Simulation summary

Fe2P2O7, (010) film, ~12 Å thick, outermost Fe replaced by Sn
functional: HISS
calculated band gap: 4.84 eV

indium gallium selenide InGaSe3 (C2/m), substitutional Hg impurity at the Ga site, substitution level 1/6
functional: DFT-LDA
remark: doubtful
net spin moment of the cell: 0.000 μB
largest spin moment on one atom: 0.000 μB

In3S4 (I41/amd), Na substituting for In (6-fold site), 1 in 12
functional: GGA-PBEsol
density of states within about 0.4 eV of the Fermi level: 0.202 states/eV per atom

strontium copper oxide SrCu2O2 (I41/amd)
functional: MACE-MPA-0 (machine-learned potential)
energy of formation: -1.48 eV/atom

Mo3Co3Al2 intermetallic (R32), (10-10) facet, slab thickness = 4.0 Å
functional: optB88-vdW
density of states within about 0.2 eV of the Fermi level: 1.254 states/eV per atom

VAl12 intermetallic (Im-3), substitutional Ge impurity at the Al site, substitution level 1/24
functional: GGA-PBEsol
substitution energy: -0.12 eV

Ta4In (C2/m)
functional: r²SCAN
shortest distance between two atoms: 2.741 Å

indium telluride In3Te4 (R-3m)
functional: SOGGA
density of states within about 0.4 eV of the Fermi level: 0.268 states/eV per atom

Ti3Mn5 intermetallic (Im-3m)
functional: MACE-MPA-0 (machine-learned potential)
Poisson's ratio (Hill average): 0.313
longitudinal speed of sound in a polycrystal: 6.222 km/s
transverse speed of sound in a polycrystal: 3.247 km/s
elastic Debye temperature: 462.3 K

Ni2Se3 (R-3c)
functional: r2SCAN+rVV10
volume: 17.1 Å³/atom

Ca2Mg3Ir intermetallic (P63/mmc), substitutional Zr impurity at the Ca site, substitution level 1/12
functional: r²SCAN
substitution energy: 0.13 eV

chalcopyrite CuInS2 (I-42d)
functional: optPBE-vdW
energy of formation: -0.59 eV/atom
measured: formation enthalpy -221.7 kJ/mol